DFT results

Calculations on In2Tl3Cl2Br3 (Cm, #8) (-1.2% biaxial strain in the (001) plane) with CHGNet 0.3.0 (machine-learned potential) (remark: without LO-TO splitting) yield an ω_max(Γ) of 111 cm⁻¹. With DFT-HSE06, we obtain for Rh2BaAsP (I4mm, #107) a calculated band gap of 0.00 eV. With DFT-PBEsol, we obtain for intermetallic Zr4PdPt (P4/mmm, #123) a frequency of the lowest Γ-point optical mode (negative values denote imaginary frequencies) of 79.26 cm⁻¹. With PBE0, we obtain for Hg3SSe2 (P3m1, #156) (-1.6% uniaxial strain along [11-20]) a V/N of 28.0 A^3/atom. With MS-B86bl, we obtain for the silver fluoride AgF (P6_3/mmc, #194) (-1.2% biaxial strain in the (0001) plane) (remark: doubtful: the gap is so narrow that the bands may be crossed or inverted) a calculated band gap of 0.04 eV. Experimentally, unstrained AgF (Fm-3m) has a band gap of 2.8 eV (4.8 K). Calculations on bcc Na (-2.25% biaxial strain in the (111) plane) with DFT-HSE06 yield a calculated band gap of 0.00 eV. In the lab, unstrained Na (bcc, Im-3m) shows a band gap of 0 eV (a metal, no gap). With DFT-r2SCAN, we obtain for FrAsN2 (Fd-3m) a V/N of 17.2 A^3/atom. With DFT-PBEsol, we obtain for the barium ruthenium iridium germanide BaRuIrGe2 (I-4m2, #119) a V/N of 20.1 A^3/atom. With DFT-r2SCAN, we obtain for AlGaNAs (P3m1, #156) an a of 3.583 Å, a lattice constant c of 5.948 Å, a ρ_calc of 4.662 g/cc, an average nearest-neighbor distance of 2.058 Å, a shortest Al–X distance (X in the first shell) of 1.876 Å and a distance from Al to its farthest first-shell neighbor of 1.876 Å. Calculations on the cobalt aluminum fluoride CoAlF6 (R-3, #148) with r2SCAN+SOC yield a DOS within ~0.2 eV of E_F of 0.633 states/eV per atom, a largest local magnetic moment (spin contribution) of 3.259 Bohr magnetons and a largest single-atom μ_orb (magnitude) of 0.194 Bohr magnetons. Calculations on Ta5Re (P4/mmm) with MS-PBEl yield a DOS within ~0.2 eV of E_F of 0.815 states/eV per atom. Calculations on InCd2AgSe2S2 (Fmm2, #42) with DFT-r2SCAN yield a V/N of 26.7 A^3/atom.